compound  space group  case  experiment  method  remark  result
YAlO3  Pnma  -  refractive index = 1.96, size of the birefringence = 0.017 (single crystal, at 589 nm)  PBE0  of the electrons alone, at long wavelengths  index of refraction 1.92; linear birefringence 0.0255
perovskite KNiF3  Pm-3m  -  -  revPBE  -  ΔEf -2.10 eV/atom
cubic VO  -  -  volume = 8.74 Å³/atom (diffraction)  DFT-HSE06  -  volume per atom 9.8 Å³ per atom
NiPS3  C2/m  -  -  r2SCAN-L  -  volume per atom 20.3 Å³ per atom
InSb  -  -  band gap = 0.17 eV (ZnS type, 298 K)  DFT-PBEsol  -  computed VBM–CBM gap 0.00 eV
spinel ZnMn2O4  -  -  a = 8.087 Å (tetragonally distorted spinel, 298 K, face-centred pseudo-cubic cell)  r2SCAN+D3  -  a-axis length 5.688 Å; lattice constant c 9.223 Å
dhcp La  #194  -  -  B3LYP  -  spin moment of lanthanum 0.00 μB
L12 FePd3  #221  -  saturation moment per atom = 1.1 μB (Cu3Au type, atomically ordered, low temperature)  r2SCAN+rVV10  -  magnetic moment 1.11 μ_B/atom
åkermanite (Ca2MgSi2O7)  -  -  bulk modulus = 99 GPa (powder, synchrotron X-ray diffraction below about 1.7 GPa)  vdW-DF3-opt2  -  bulk elastic modulus 94 GPa
BaFeF4  Cmc21  on the r2SCAN+D3 structure  -  DFT-HSE06  on the structure from r²SCAN+D3  optical permittivity ε_opt 2.39
cubic ZrO2  #225  -  zone-centre TO phonon = 354 cm⁻¹ (fluorite)  r2SCANh  -  Γ-point TO mode frequency 252 cm^-1
BaCu2GeS4  #152  -  -  revPBE+D3  -  ΔEf -0.82 eV/atom